Simulation summary

1. CaBr2, sheet: RPBE valence band maximum below the vacuum level 7.52 eV
2. β-Zn₂V₂O₇, +3% biaxial strain in the (010) plane, other dimensions held: PBEsol CBM effective mass 1.29 mₑ
3. hexagonal Mg₂In₂O₅ [No. 194]: PBE0@PBE theoretical VBM–CBM gap 3.65 eV
4. monoclinic Ru₅GeSi₂ [No. 10], -1% biaxial strain in the (100) plane: RPBE (remark: doubtful: the average over energy may be far from the value at the Fermi level itself, and can even change the other way) average DOS within approximately ±0.4 eV of the Fermi level 0.760 states/eV per atom
5. rhombohedral Sn₂SSe [No. 166], R-3m order with 50% unlike pairs: PBE ΔE relative to the R3̄m ordered structure (12% unlike pairs) 0.248 meV per atom
6. orthorhombic Ga₂AlAs₃ [No. 44]: PBE ρ 4.568 g/cm³, mean nearest-neighbour (NN) spacing 2.484 Å, a-axis length 4.065 Å, lattice parameter b 12.19 Å, c-axis length 5.741 Å, ⟨d_NN⟩ (As site, 4-fold coordination) 2.488 Å
7. SnSi5C6 [P3m1]: GLLB-SC CBM effective mass 0.50 mₑ
8. orthorhombic SnZrSi₂O₈ [No. 38], at 1.5 GPa: PBEsol theoretical VBM–CBM gap 2.73 eV
9. tetragonal Ga₄AlAs₅ [No. 82], -0.8% biaxial strain in the (001) plane: PBEsol (001) out-of-plane strain 0.759 %
10. monoclinic InGaAl₂P₄ [No. 6], -1.5% uniaxial strain along [010]: r2SCAN hole effective mass (harmonic mean over directions) 0.400 mₑ, E_strain 2.042 meV per atom, stress along the uniaxial loading direction (positive for tension) -1.990 GPa
11. trigonal Zn₄S₃Se [No. 156], -1% uniaxial strain along [11-20]: PBEsol volume 19.9 Å³/atom
12. rhombohedral Sr₂NCl [No. 166], -2% biaxial strain in the (0001) plane: CHGNet 0.3.0+D3(BJ) (machine-learned potential) E_strain 4.588 meV per atom, avg. in-plane stress (+ = tension) -1.675 GPa
13. PtAu [P4/mmm]: PBE C33 215.6 GPa, C44 39.64 GPa
14. pyrochlore Pb2Ta2O7 [Fd-3m], at 3 GPa: PBE CBM effective mass 1.02 mₑ
15. MgZn2O3 [Cm], +2% biaxial strain in the (001) plane, other dimensions held: PBE mean nearest-neighbour (NN) spacing 2.023 Å, shortest Mg nearest-neighbour distance 2.010 Å, largest Mg–ligand distance in the first coordination shell 2.026 Å
16. rock-salt RbH: PBE volume 27.7 Å³/atom [measured: volume 27.35 Å³/atom (298 K, diffraction)]
17. Sc3In2N5 [R-3m], +1% uniaxial strain along [0001]: PBEsol volume 11.8 Å³/atom
18. tetragonal Fe₂Pt₃Co₃ [No. 99], +2.4% biaxial strain in the (001) plane, other dimensions held: PBEsol (remark: doubtful) E_strain 22.12 meV per atom
19. trigonal Al₃SbAs₂ [No. 156]: PBEsol (remark: doubtful) volume 25.0 Å³/atom
20. tetragonal Ba₃TiO₅ [No. 140], +1% biaxial strain in the (110) plane, other dimensions held: PBE theoretical minimum vertical band gap 2.769 eV
21. orthorhombic Si₂CN₄ [No. 41], +1.2% biaxial strain in the (001) plane: PBEsol a-axis length 5.574 Å, lattice parameter b 14.18 Å, c-axis length 4.843 Å, ρ 2.156 g/cm³, mean nearest-neighbour (NN) spacing 1.506 Å, shortest Si nearest-neighbour distance 1.713 Å [measured: Si2CN4 (Aea2): a = 5.44, b = 13.58, c = 4.81 Å (powder, diffraction, on the paper's own axes)]
22. monoclinic In₃Ga₃NAs₅ [No. 6], +1.6% uniaxial strain along [001]: PET-OMat-S (machine-learned potential) E_strain 2.078 meV per atom, stress along the uniaxial loading direction (positive for tension) 1.708 GPa
23. triclinic Na₁₁Li₃Ni₂O₉ [No. 1]: PBE+U volume 13.3 Å³/atom
24. hexagonal Ni₂Cu₂InGa [No. 187]: MACE-MPA-0 (machine-learned potential) (remark: without LO-TO splitting) maximum zone-center phonon frequency (no LO-TO splitting) 258 cm⁻¹
25. trigonal HgZnSe₂ [No. 156]: PBE isotropic shear modulus μ (Hill approximation) 17.91 GPa, VRH Young's modulus 47.78 GPa, C11 69.19 GPa, C12 37.23 GPa, C13 32.09 GPa, C33 93.81 GPa
26. orthorhombic Al₂AsSb [No. 31]: LDA longitudinal wave speed c_L in a polycrystal 5.240 km s⁻¹, aggregate shear-wave velocity V_S 2.991 km s⁻¹, θ_D from the mean sound velocity 337.5 K
27. tetragonal BaCaV₂O₆ [No. 123], no spin: PBE a-axis length 3.889 Å, c-axis length 7.758 Å, ρ 5.309 g/cm³, mean nearest-neighbour (NN) spacing 2.079 Å
28. Ga₂SeS, isolated sheet: PBEsol (remark: doubtful) CBM depth below vacuum 3.94 eV
29. hexagonal KNbSe₂ [No. 194]: HSE06@PBE theoretical VBM–CBM gap 1.02 eV
30. Ge₂SSe, isolated sheet: WC valence band maximum below the vacuum level 4.40 eV
31. trigonal SiGe [No. 156]: Tersoff (force field) minimum optical phonon frequency ω_min at the Γ point (imaginary modes negative) 77.90 cm⁻¹
32. CrNb2N3 [I4/mmm]: MACE-MPA-0 (machine-learned potential) (remark: not the ground state) minimum optical phonon frequency ω_min at the Γ point (imaginary modes negative) 46.84 cm⁻¹